First-principles data

Formula	Symmetry	System	Method	Remark	Result	measured
tetragonal YCo$_{2}$P$_{2}$	I4/mmm	(100) in-plane biaxial strain of -1.6%	SevenNet-l3i5 (machine-learned potential)	-	atomic volume 13.7 Å3/atom	-
Ti3CoIr2Al6	Cmmm	-	HSE06 hybrid DFT	-	minimum optical phonon frequency ω$_{min}$ at the Γ point (imaginary modes negative) 105.8 cm⁻¹	-
tetragonal ZrV$_{3}$P$_{2}$	I4mm	-	DFT-LDA	-	density of states within about 0.2 eV of the Fermi energy 0.857 states/eV per atom	-
In3PSb2	P3m1	-	PET-OMat-S (machine-learned potential)	-	bulk modulus K 41 GPa	-
trigonal Ag$_{2}$InAlO$_{4}$	P$\bar{3}$m1	-	mTASK	-	calculated energy gap 1.61 eV	-
monoclinic NiPtCu$_{8}$	P2/m	-	r2SCAN meta-GGA	-	density 10.72 g/cm³; avg. NN distance r$_{NN}$ 2.515 Å; lattice parameter along the a axis 4.372 Å; lattice parameter b 2.601 Å; c 10.46 Å; angle between the a and c axes of the conventional cell 97.06 deg	-
rhombohedral In$_{3}$Al$_{4}$P$_{4}$Bi$_{3}$	R3m	-	DFT-LDA	-	atomic volume 25.7 Å3/atom	-
trigonal GaAl$_{3}$N$_{4}$	P3m1	uniaxial strain ∥ [0001]: +2.4%	r2SCAN meta-GGA	-	atomic volume 10.8 Å3/atom	-
rock-salt BaO	Fm$\bar{3}$m	(001)-plane biaxial strain: +2.4%, cell clamped out of plane	rigid-ion Morse (force field)	-	strain energy E$_{s}$ 10.52 meV atom⁻¹; mean in-plane normal stress in the tension-positive convention 3.139 GPa	-
tetragonal Zr$_{2}$TiZn	P4$_{2}$/mmc	-	r2SCAN meta-GGA	-	density of states within about 0.2 eV of the Fermi energy 0.953 states/eV per atom	-
orthorhombic Ti$_{3}$As$_{4}$	Pnma	-	GGA-PBEsol	without LO-TO splitting	highest optical phonon frequency at Γ 304 cm⁻¹	-
wurtzite BAs	P63mc	+1% biaxial strain in the (10-10) plane	HSE06 hybrid DFT	-	calculated direct gap E$_{g}$,dir 2.925 eV	unstrained BAs (F-43m): smallest direct gap 4.12 eV (298 K, ellipsometry)
SrGaBS4	P4/nbm	-	HSE06 hybrid DFT	-	bulk modulus K 40 GPa	-
InGaAl4P2Sb4	Cm	-	DFT-LDA	-	calculated energy gap 0.61 eV	-
tetragonal Ta$_{4}$WCr	P4/mmm	-	GGA-PBEsol	-	density of states within about 0.2 eV of the Fermi energy 1.055 states/eV per atom	-
Sn2Si2Ge	R3m	-0.8% uniaxial strain along [0001]	optB88-vdW	-	density of states within about 0.2 eV of the Fermi energy 0.034 states/eV per atom; strain energy E$_{s}$ 0.606 meV atom⁻¹; uniaxial stress (tension positive) -0.893 GPa	-
monoclinic Mg$_{4}$ZnS$_{2}$Te$_{2}$Se	Cm	-	r2SCAN meta-GGA	-	m$_{e}$* 0.23 m_e	-
α-SnS	Pnma	(100) in-plane biaxial strain of -2%	r2SCAN meta-GGA	-	lattice parameter along the a axis 11.54 Å; lattice parameter b 3.879 Å; c 4.456 Å; density 5.020 g/cm³; avg. NN distance r$_{NN}$ 2.630 Å; shortest S–neighbor distance in the first coordination shell 2.630 Å	SnS (Pnma): a = 11.19, b = 3.98, c = 4.33 Å (295 K, synchrotron powder XRD, on the paper's own axes); unstrained SnS (herzenbergite, Pnma): density 5.197 g/cm³ (calculated from X-ray cell)
YTiSe	P4/nmm	-	HSE06 hybrid DFT	-	calculated energy gap 0.00 eV	-
cubic NaBaAlH$_{6}$	F$\bar{4}$3m	-	GGA-PBEsol	-	formation energy -0.35 eV per atom	-
In7PAs6	R3m	+2% uniaxial strain along [11-20]	GFN1-xTB (tight binding)	-	atomic volume 28.0 Å3/atom	-
SrNbSbO6	Cm	on the lattice of BaNbSbO6	MS1	-	calculated direct gap E$_{g}$,dir 3.407 eV	-
tetragonal Ta$_{2}$Pt	P4/nmm	-	optB88-vdW	-	density of states within about 0.4 eV of the Fermi energy 0.792 states/eV per atom	-
trigonal Ca$_{3}$Sn$_{2}$Cu$_{2}$As$_{4}$	P$\bar{3}$m1	-	SCAN	-	calculated energy gap 0.00 eV	-
Ga7P2Bi4Sb	R3m	-	r2SCAN meta-GGA	-	density 6.385 g/cm³; avg. NN distance r$_{NN}$ 2.572 Å; lattice parameter along the a axis 4.291 Å; c 73.77 Å; average of the 4 shortest interatomic distances from the Bi site 2.694 Å	-
LiLu2RuO6	P21/c	-	SevenNet-l3i5 (machine-learned potential)	-	formation energy -2.47 eV per atom	-
cubic ZrTiZn$_{4}$	F$\bar{4}$3m	-	PET-OMat-S (machine-learned potential)	-	atomic volume 16.0 Å3/atom	-
tetragonal ScGe$_{2}$NbO$_{8}$	I$\bar{4}$m2	-	v2-sregTM	-	m$_{e}$* 1.74 m_e	-
KCa2InBr6	R3	-	DFT-LDA	-	formation energy -2.03 eV per atom	-
VAu	P21/m	-	BEEF-vdW	-	density of states within about 0.2 eV of the Fermi energy 1.038 states/eV per atom; Fermi-surface average of v$_{F}$ 2.910 10⁵ m/s	-
rhombohedral Sr$_{2}$LaTaO$_{6}$	R$\bar{3}$	-	HSE06+BSE	doubtful	binding energy E$_{b}$ of the lowest-energy direct exciton 0.778 eV; excitation energy of the lowest-lying bright excitonic state 4.854 eV; real part of the complex refractive index at 589 nm with excitonic effects 2.135	-
tetragonal Li$_{2}$BF$_{5}$	I4$_{1}$/amd	-	PET-MAD-S 1.6 (machine-learned potential)	-	formation energy -3.17 eV per atom	-